When Sc2FeC2 (space group C2/m) is calculated with r2SCAN, the density of states N(E) averaged over approximately EF ± 0.2 eV is 0.474 states/eV per atom, the spin polarization P close to the Fermi level is -29.05 % and the highest spin moment of any atom is 1.895 μ_B.
We ran EV93 on MnAg3Se4 (space group I-42m) (spins ferromagnetic) and found that its theoretical energy gap is 0.00 eV.
When Sc4AuAg2Cd (space group R-3m) is calculated with PBEsol, the lowest zone-centre optic mode frequency (negative when imaginary) is 40.79 1/cm.
When NiHf3C (space group Cmcm) is calculated with HSE06, the mean atomic volume is 16.1 Å³ per atom.
We ran PBEsol on Cs3Na6SbAs2O12 (space group I222) (+1.5% shear strain between [010] and [001]) (remark: doubtful) and found that its harmonic mean of the directional hole effective masses is 2.132 m_0.
We ran r2SCAN on CaSrSe4 (space group P4/mmm) (remark: doubtful: it includes the strain energy of another functional's geometry) and found that its ΔE relative to the C2/m configuration is 6.692 meV/atom.
We ran rigid-ion Morse (force field) on Ca2SnO4 (space group I4/mmm) and found that its mean atomic volume is 13.7 Å³ per atom. Measurements on Ca2SnO4 (Pbam) find a volume of 13.02 Å³/atom (diffraction).
We ran r2SCAN on NiPSiO (space group Pmc2_1) and found that its heat of formation is -1.03 eV/atom.
We ran revTPSS on MoTi3Ge2 (space group P-3m1) and found that its density of states N(E) averaged over approximately EF ± 0.2 eV is 0.721 states/eV per atom.
We ran PBEsol+DMFT on Cu3SrO4 (space group Pm-3n) (cell parameters taken from CaCu3O4) and found that its maximum PM-phase persistent d-shell moment is 0.803 μ_B and its max. instantaneous d moment is 0.926 μ_B.
We ran HSE06 on HgLi2SiSe4 (space group Fmm2) and found that its theoretical energy gap is 2.20 eV.
We ran PBEsol on LuYH2O2S2 (space group Pm) (ε_biax = +1.2% in the (001) plane) and found that its mean atomic volume is 14.8 Å³ per atom.
We ran vdW-DF-C09 on Co6N (space group P-31m) (antiferromagnetic order between adjacent (0001) planes) (remark: doubtful: it includes the strain energy of another functional's geometry) and found that its energy relative to the ferromagnetically initialized state is 109.0 meV per Co atom.
We ran HISS on Zr6CSb (space group R-3) and found that its mean atomic volume is 20.8 Å³ per atom.
When Ni7Si (space group Fm-3m) (uniaxial [111] strain of -2.4%) is calculated with PBEsol, the a is 6.899 Å, the density is 8.883 g/cc, the average nearest-neighbor distance is 2.414 Å, the minimum distance from Ni to its nearest neighbors is 2.414 Å, the maximum first-shell bond length around nickel is 2.464 Å and the strain averaged over the two transverse directions is 0.657 %.
We ran r2SCAN on CuMgRbTe2 (space group I-4m2) (uniaxial [110] strain of +1%) and found that its mean atomic volume is 30.2 Å³ per atom.
We ran SevenNet-l3i5 (machine-learned potential) on PbCs2F6 (space group Fm-3m) (remark: without LO-TO splitting) and found that its top zone-centre optical mode is 451 1/cm.
We ran MACE-MPA-0 (machine-learned potential) on Ca2Cs2PAs (space group P4mm) and found that its lowest zone-centre optic mode frequency (negative when imaginary) is 48.83 1/cm.
We ran SOGGA11 on Pt2SnS2Se4 (space group P3m1) (uniaxial [0001] strain of +0.75%) (remark: doubtful: the gap is so narrow that the bands may be crossed or inverted) and found that its theoretical energy gap is 0.06 eV.
We ran r2SCAN+rVV10 on Al2CdZr (space group P4/mmm) and found that its density of states N(E) averaged over approximately EF ± 0.2 eV is 0.246 states/eV per atom and its Fermi-surface average of vF is 8.331 10⁵ m/s.
We ran SOGGA11 on Ta3PbC (space group Cmcm) and found that its mean atomic volume is 17.7 Å³ per atom.
We ran rVV10 on C15H15N3O2 (space group P-1) (at 4 GPa) and found that its average electron effective mass is 1.85 m_0.
We ran r2SCAN+SOC on SrCaPd2Al4Si2 (space group C2) (remark: doubtful: it includes the strain energy of another functional's geometry) and found that its heat of formation is -0.60 eV/atom.
When Mo3S4Se2 (space group Cm) is calculated with r2SCAN+D3(BJ), the heat of formation is -0.95 eV/atom.
We ran r2SCAN on CuNiPdY3Si3 (space group P-6) (ε_biax = +1.2% in the (0001) plane) and found that its mean atomic volume is 17.9 Å³ per atom.
When AlAgBaF6 (space group P312) is calculated with HSE06, the threshold energy for strong absorption (10 per micrometer) is 8.294 eV, the spectral reflectance at 589 nm is 3.168 %, the 589 nm refractive index is 1.433, the optical extinction coefficient at a wavelength of 589 nm is 0.000, the 193 nm refractive index is 1.537 and the optical extinction coefficient at a wavelength of 193 nm is 0.015.
When MgRb2Br2Cl2 (space group I4/mmm) is calculated with LDA, the harmonic mean of the directional hole effective masses is 1.624 m_0.
We ran BEEF-vdW on HgLi2SiS2Se2 (space group Fmm2) and found that its mean atomic volume is 23.0 Å³ per atom.
We ran PET-OMAD-S (machine-learned potential) on ZnCu2Sc (space group Fm-3m) and found that its mean atomic volume is 14.1 Å³ per atom.
We ran HSE06 on Al2Cd2SiGeO8F2 (space group C2) (uniaxial [010] strain of -2.4%) and found that its theoretical direct band gap is 4.502 eV, its strain-induced change in total energy is 4.995 meV/atom and its axial stress under uniaxial loading (tensile positive) is -6.072 GPa.
When CoSnAl2 (space group Cmcm) is calculated with r2SCAN-L, the density of states N(E) averaged over approximately EF ± 0.2 eV is 0.419 states/eV per atom.
We ran r2SCAN on Sc2CoO (space group R-3m) (uniaxial [0001] strain of -2%) and found that its strain averaged over the two transverse directions is 0.555 %.